DFT results

| Crystal | Space group | System | Theory | Theoretical bandgap [eV] | measured |
|---|---|---|---|---|---|
| Na3As-type Na3P | - | +2% biaxial strain in the (0001) plane, other dimensions held | PBEsol+D3(BJ) | 0.55 | - |
| trigonal ordered Sc0.25In0.75N | P3m1 | - | GW (G0W0@PBE) | 1.06 | - |
| SrLiP | P63/mmc | - | HSE06@PBE | 2.09 | - |
| zincblende ZnS | F-43m | -3% biaxial strain in the (001) plane | GW (G0W0@PBE) | 3.40 | unstrained ZnS (zinc blende, F-43m): band gap 3.68 eV (direct, bulk) |
| BeZnS2 | P-4m2 | - | GW (G0W0@PBE) | 4.18 | - |
| rhombohedral RbO3I | R3m | - | hybrid DFT (HSE06) | 3.46 | optical gap 4.0 eV (at an unstated temperature) |
| zincblende CdTe | F-43m | +3% biaxial strain in the (001) plane, other dimensions held | WC | 0.41 | unstrained CdTe (zincblende, F-43m): band gap 1.56 eV (300 K) |
| antiperovskite K3OI | - | at 6 GPa | DFT (r2SCAN) | 2.14 | - |
| rocksalt LiF | - | +3% uniaxial strain along [001] | DFT (r2SCAN) | 10.45 | unstrained LiF (rock-salt, Fm-3m): band gap 14.0 eV (approximate) |
| ScAlN2 | P4/mmm | +2.4% uniaxial strain along [110] | DFT-PBE | 0.72 | - |
| zincblende GaAs | - | - | GW (G0W0@PBEsol) | 1.28 | band gap 1.5 eV (0 K) |
| tetragonal Li2CN2 | I4/mmm | - | PW91 | 3.78 | - |
| antifluorite Li2S | - | - | PBE0@PBE | 4.98 | - |
| rhombohedral CdCl2 | R-3m | +2.4% biaxial strain in the (0001) plane | DFT (LDA) | 2.93 | unstrained CdCl2 (R-3m): band gap 6.4 eV (single crystal, near-normal-incidence reflectance) |
| SrCa2NBi | P4/mmm | - | PBE0 | 1.44 | - |
| chalcopyrite Ga0.5Al0.5N | - | - | DFT (LDA) | 3.08 | - |